DFT results

According to harmonic phonons (r²SCAN, with PBE+U+D3's Born charges), TlCrF3 (space group I4/mcm) has a r2SCAN wavenumber of the lowest Γ-point optical phonon (negative when imaginary) of 45 cm⁻¹, a highest zone-centre mode frequency from r²SCAN, neglecting LO–TO splitting of 510 cm⁻¹, a minimum r2SCAN phonon frequency at cell-doubling zone-boundary points (negative if imaginary) of 30 cm⁻¹, a wavenumber of the largest imaginary mode at the r²SCAN level (written as negative, 0 if absent) of 0 cm⁻¹, a maximum phonon energy ħω_max (r²SCAN) of 567 cm⁻¹ and a r²SCAN mean phonon frequency of 191 cm⁻¹. At the r²SCAN+rVV10, harmonic level, KBOS (space group Ima2) shows a r2SCAN wavenumber of the lowest Γ-point optical phonon (negative when imaginary) of 20 cm⁻¹, a highest zone-centre mode frequency from r²SCAN, neglecting LO–TO splitting of 1206 cm⁻¹, a minimum r2SCAN phonon frequency at cell-doubling zone-boundary points (negative if imaginary) of -52 cm⁻¹, a wavenumber of the largest imaginary mode at the r²SCAN level (written as negative, 0 if absent) of -52 cm⁻¹ and a maximum phonon energy ħω_max (r²SCAN) of 1307 cm⁻¹. According to r²SCAN, harmonic, SnBrCl (space group Amm2) (remark: relaxed again to a c axis 6% longer than its try's) has a r2SCAN wavenumber of the lowest Γ-point optical phonon (negative when imaginary) of -31 cm⁻¹, a highest zone-centre mode frequency from r²SCAN, neglecting LO–TO splitting of 250 cm⁻¹, a minimum r2SCAN phonon frequency at cell-doubling zone-boundary points (negative if imaginary) of -39 cm⁻¹, a wavenumber of the largest imaginary mode at the r²SCAN level (written as negative, 0 if absent) of -39 cm⁻¹ and a maximum phonon energy ħω_max (r²SCAN) of 282 cm⁻¹. At the r²SCAN, harmonic level, CsTl3F4 (space group P63mc) shows a r2SCAN wavenumber of the lowest Γ-point optical phonon (negative when imaginary) of 10 cm⁻¹, a highest zone-centre mode frequency from r²SCAN, neglecting LO–TO splitting of 287 cm⁻¹, a minimum r2SCAN phonon frequency at cell-doubling zone-boundary points (negative if imaginary) of 1 cm⁻¹ and a maximum phonon energy ħω_max (r²SCAN) of 334 cm⁻¹. At the r²SCAN, harmonic level, strontium bromide (space group C2/m) shows a r2SCAN wavenumber of the lowest Γ-point optical phonon (negative when imaginary) of 20 cm⁻¹, a highest zone-centre mode frequency from r²SCAN, neglecting LO–TO splitting of 151 cm⁻¹, a minimum r2SCAN phonon frequency at cell-doubling zone-boundary points (negative if imaginary) of 14 cm⁻¹, a wavenumber of the largest imaginary mode at the r²SCAN level (written as negative, 0 if absent) of 0 cm⁻¹, a maximum phonon energy ħω_max (r²SCAN) of 182 cm⁻¹ and a r²SCAN mean phonon frequency of 96 cm⁻¹. According to r²SCAN+rVV10, harmonic, hieratite (potassium fluorosilicate) has a r2SCAN wavenumber of the lowest Γ-point optical phonon (negative when imaginary) of 85 cm⁻¹, a highest zone-centre mode frequency from r²SCAN, neglecting LO–TO splitting of 734 cm⁻¹, a minimum r2SCAN phonon frequency at cell-doubling zone-boundary points (negative if imaginary) of 54 cm⁻¹, a wavenumber of the largest imaginary mode at the r²SCAN level (written as negative, 0 if absent) of 0 cm⁻¹, a maximum phonon energy ħω_max (r²SCAN) of 810 cm⁻¹ and a r²SCAN mean phonon frequency of 324 cm⁻¹. Experiment gives K2SiF6 (Fm-3m) a highest zone-centre phonon of 722 cm⁻¹ (cubic, powder, infrared and INS). At the r²SCAN, harmonic level, CsPCl6 (space group R-3m) shows a r2SCAN wavenumber of the lowest Γ-point optical phonon (negative when imaginary) of -36 cm⁻¹, a highest zone-centre mode frequency from r²SCAN, neglecting LO–TO splitting of 410 cm⁻¹, a minimum r2SCAN phonon frequency at cell-doubling zone-boundary points (negative if imaginary) of -15 cm⁻¹, a wavenumber of the largest imaginary mode at the r²SCAN level (written as negative, 0 if absent) of -36 cm⁻¹ and a maximum phonon energy ħω_max (r²SCAN) of 463 cm⁻¹. According to r²SCAN, harmonic, MgOsGe2 (space group Cmcm) has a r2SCAN wavenumber of the lowest Γ-point optical phonon (negative when imaginary) of 110 cm⁻¹, a highest zone-centre mode frequency from r²SCAN, neglecting LO–TO splitting of 315 cm⁻¹, a minimum r2SCAN phonon frequency at cell-doubling zone-boundary points (negative if imaginary) of 64 cm⁻¹, a wavenumber of the largest imaginary mode at the r²SCAN level (written as negative, 0 if absent) of 0 cm⁻¹, a maximum phonon energy ħω_max (r²SCAN) of 339 cm⁻¹ and a r²SCAN mean phonon frequency of 187 cm⁻¹. At the r²SCAN, harmonic level, thulium(III) hydroxide (space group Cc) shows a r2SCAN wavenumber of the lowest Γ-point optical phonon (negative when imaginary) of -137 cm⁻¹, a highest zone-centre mode frequency from r²SCAN, neglecting LO–TO splitting of 3742 cm⁻¹, a minimum r2SCAN phonon frequency at cell-doubling zone-boundary points (negative if imaginary) of -148 cm⁻¹, a wavenumber of the largest imaginary mode at the r²SCAN level (written as negative, 0 if absent) of -148 cm⁻¹ and a maximum phonon energy ħω_max (r²SCAN) of 3748 cm⁻¹. At the r²SCAN+D4, harmonic level, Ta2NbBr7 (space group I4/mmm) shows a r2SCAN wavenumber of the lowest Γ-point optical phonon (negative when imaginary) of 44 cm⁻¹, a highest zone-centre mode frequency from r²SCAN, neglecting LO–TO splitting of 283 cm⁻¹, a minimum r2SCAN phonon frequency at cell-doubling zone-boundary points (negative if imaginary) of 9 cm⁻¹, a wavenumber of the largest imaginary mode at the r²SCAN level (written as negative, 0 if absent) of 0 cm⁻¹, a maximum phonon energy ħω_max (r²SCAN) of 289 cm⁻¹ and a r²SCAN mean phonon frequency of 139 cm⁻¹. At the r²SCAN+rVV10, harmonic level, CsBaMg3P3 (space group P4/nmm) (element: Ba) shows a r2SCAN wavenumber of the lowest Γ-point optical phonon (negative when imaginary) of 26 cm⁻¹, a highest zone-centre mode frequency from r²SCAN, neglecting LO–TO splitting of 378 cm⁻¹, a minimum r2SCAN phonon frequency at cell-doubling zone-boundary points (negative if imaginary) of 13 cm⁻¹, a wavenumber of the largest imaginary mode at the r²SCAN level (written as negative, 0 if absent) of 0 cm⁻¹, a maximum phonon energy ħω_max (r²SCAN) of 379 cm⁻¹ and a r²SCAN mean phonon frequency of 199 cm⁻¹. At the r²SCAN+rVV10, harmonic level, TiBe2C2 (space group P-3m1) (element: Be) shows a r2SCAN wavenumber of the lowest Γ-point optical phonon (negative when imaginary) of 302 cm⁻¹, a highest zone-centre mode frequency from r²SCAN, neglecting LO–TO splitting of 761 cm⁻¹, a minimum r2SCAN phonon frequency at cell-doubling zone-boundary points (negative if imaginary) of 181 cm⁻¹, a wavenumber of the largest imaginary mode at the r²SCAN level (written as negative, 0 if absent) of 0 cm⁻¹, a maximum phonon energy ħω_max (r²SCAN) of 814 cm⁻¹ and a r²SCAN mean phonon frequency of 547 cm⁻¹. According to r²SCAN, harmonic, sodium lutetium fluoride (space group I41/amd) has a r2SCAN wavenumber of the lowest Γ-point optical phonon (negative when imaginary) of 22 cm⁻¹, a highest zone-centre mode frequency from r²SCAN, neglecting LO–TO splitting of 482 cm⁻¹, a minimum r2SCAN phonon frequency at cell-doubling zone-boundary points (negative if imaginary) of 54 cm⁻¹, a wavenumber of the largest imaginary mode at the r²SCAN level (written as negative, 0 if absent) of 0 cm⁻¹, a maximum phonon energy ħω_max (r²SCAN) of 482 cm⁻¹ and a r²SCAN mean phonon frequency of 252 cm⁻¹. According to r²SCAN, harmonic, RbKNb2O6 (space group Cm) has a r2SCAN wavenumber of the lowest Γ-point optical phonon (negative when imaginary) of 127 cm⁻¹, a highest zone-centre mode frequency from r²SCAN, neglecting LO–TO splitting of 872 cm⁻¹, a minimum r2SCAN phonon frequency at cell-doubling zone-boundary points (negative if imaginary) of 80 cm⁻¹, a wavenumber of the largest imaginary mode at the r²SCAN level (written as negative, 0 if absent) of 0 cm⁻¹, a maximum phonon energy ħω_max (r²SCAN) of 883 cm⁻¹ and a r²SCAN mean phonon frequency of 328 cm⁻¹. At the r²SCAN+rVV10, harmonic level, Lu2SF4 (space group R-3m) shows a r2SCAN wavenumber of the lowest Γ-point optical phonon (negative when imaginary) of 75 cm⁻¹, a highest zone-centre mode frequency from r²SCAN, neglecting LO–TO splitting of 458 cm⁻¹, a minimum r2SCAN phonon frequency at cell-doubling zone-boundary points (negative if imaginary) of 50 cm⁻¹, a wavenumber of the largest imaginary mode at the r²SCAN level (written as negative, 0 if absent) of 0 cm⁻¹, a maximum phonon energy ħω_max (r²SCAN) of 494 cm⁻¹ and a r²SCAN mean phonon frequency of 255 cm⁻¹. At the r²SCAN+rVV10, harmonic level, niobium pentafluoride (space group C2/c) shows a r2SCAN wavenumber of the lowest Γ-point optical phonon (negative when imaginary) of 60 cm⁻¹, a highest zone-centre mode frequency from r²SCAN, neglecting LO–TO splitting of 763 cm⁻¹, a minimum r2SCAN phonon frequency at cell-doubling zone-boundary points (negative if imaginary) of 24 cm⁻¹, a wavenumber of the largest imaginary mode at the r²SCAN level (written as negative, 0 if absent) of 0 cm⁻¹, a maximum phonon energy ħω_max (r²SCAN) of 770 cm⁻¹ and a r²SCAN mean phonon frequency of 306 cm⁻¹. According to r²SCAN, harmonic, AIS (space group R-3m) (element: Ag) has a r2SCAN wavenumber of the lowest Γ-point optical phonon (negative when imaginary) of 61 cm⁻¹, a highest zone-centre mode frequency from r²SCAN, neglecting LO–TO splitting of 279 cm⁻¹, a minimum r2SCAN phonon frequency at cell-doubling zone-boundary points (negative if imaginary) of 29 cm⁻¹, a wavenumber of the largest imaginary mode at the r²SCAN level (written as negative, 0 if absent) of 0 cm⁻¹, a maximum phonon energy ħω_max (r²SCAN) of 295 cm⁻¹ and a r²SCAN mean phonon frequency of 148 cm⁻¹. According to r²SCAN, harmonic, titanium trihydride (space group P63/mmc) has a r2SCAN wavenumber of the lowest Γ-point optical phonon (negative when imaginary) of 173 cm⁻¹, a highest zone-centre mode frequency from r²SCAN, neglecting LO–TO splitting of 1546 cm⁻¹, a minimum r2SCAN phonon frequency at cell-doubling zone-boundary points (negative if imaginary) of 114 cm⁻¹, a wavenumber of the largest imaginary mode at the r²SCAN level (written as negative, 0 if absent) of -127 cm⁻¹ and a maximum phonon energy ħω_max (r²SCAN) of 1624 cm⁻¹. At the r²SCAN, harmonic level, TlLu(CO3)2 (space group C2/c) shows a r2SCAN wavenumber of the lowest Γ-point optical phonon (negative when imaginary) of 33 cm⁻¹, a highest zone-centre mode frequency from r²SCAN, neglecting LO–TO splitting of 1537 cm⁻¹, a minimum r2SCAN phonon frequency at cell-doubling zone-boundary points (negative if imaginary) of 25 cm⁻¹, a wavenumber of the largest imaginary mode at the r²SCAN level (written as negative, 0 if absent) of 0 cm⁻¹, a maximum phonon energy ħω_max (r²SCAN) of 1641 cm⁻¹ and a r²SCAN mean phonon frequency of 514 cm⁻¹. At the r²SCAN, harmonic level, ErAl3C3 (space group P63/mmc) shows a r2SCAN wavenumber of the lowest Γ-point optical phonon (negative when imaginary) of 38 cm⁻¹, a highest zone-centre mode frequency from r²SCAN, neglecting LO–TO splitting of 848 cm⁻¹, a minimum r2SCAN phonon frequency at cell-doubling zone-boundary points (negative if imaginary) of -95 cm⁻¹, a wavenumber of the largest imaginary mode at the r²SCAN level (written as negative, 0 if absent) of -95 cm⁻¹ and a maximum phonon energy ħω_max (r²SCAN) of 858 cm⁻¹. According to r²SCAN+rVV10, harmonic, Hg2MoSe2 (space group R3m) has a r2SCAN wavenumber of the lowest Γ-point optical phonon (negative when imaginary) of 16 cm⁻¹, a highest zone-centre mode frequency from r²SCAN, neglecting LO–TO splitting of 349 cm⁻¹, a minimum r2SCAN phonon frequency at cell-doubling zone-boundary points (negative if imaginary) of 10 cm⁻¹, a wavenumber of the largest imaginary mode at the r²SCAN level (written as negative, 0 if absent) of 0 cm⁻¹, a maximum phonon energy ħω_max (r²SCAN) of 351 cm⁻¹ and a r²SCAN mean phonon frequency of 137 cm⁻¹. According to r²SCAN, harmonic, RaIn2Po4 (space group I422) has a r2SCAN wavenumber of the lowest Γ-point optical phonon (negative when imaginary) of 17 cm⁻¹, a highest zone-centre mode frequency from r²SCAN, neglecting LO–TO splitting of 164 cm⁻¹, a minimum r2SCAN phonon frequency at cell-doubling zone-boundary points (negative if imaginary) of 19 cm⁻¹, a wavenumber of the largest imaginary mode at the r²SCAN level (written as negative, 0 if absent) of 0 cm⁻¹, a maximum phonon energy ħω_max (r²SCAN) of 167 cm⁻¹ and a r²SCAN mean phonon frequency of 76 cm⁻¹. At the r²SCAN+rVV10, harmonic level, PdCl2 (space group C2/m) shows a r2SCAN wavenumber of the lowest Γ-point optical phonon (negative when imaginary) of 66 cm⁻¹, a highest zone-centre mode frequency from r²SCAN, neglecting LO–TO splitting of 326 cm⁻¹, a minimum r2SCAN phonon frequency at cell-doubling zone-boundary points (negative if imaginary) of -17 cm⁻¹, a wavenumber of the largest imaginary mode at the r²SCAN level (written as negative, 0 if absent) of -17 cm⁻¹ and a maximum phonon energy ħω_max (r²SCAN) of 358 cm⁻¹. According to r²SCAN, harmonic, Rh2As (space group Fm-3m) has a r2SCAN wavenumber of the lowest Γ-point optical phonon (negative when imaginary) of 220 cm⁻¹, a highest zone-centre mode frequency from r²SCAN, neglecting LO–TO splitting of 243 cm⁻¹, a minimum r2SCAN phonon frequency at cell-doubling zone-boundary points (negative if imaginary) of 115 cm⁻¹, a wavenumber of the largest imaginary mode at the r²SCAN level (written as negative, 0 if absent) of 0 cm⁻¹, a maximum phonon energy ħω_max (r²SCAN) of 268 cm⁻¹ and a r²SCAN mean phonon frequency of 183 cm⁻¹.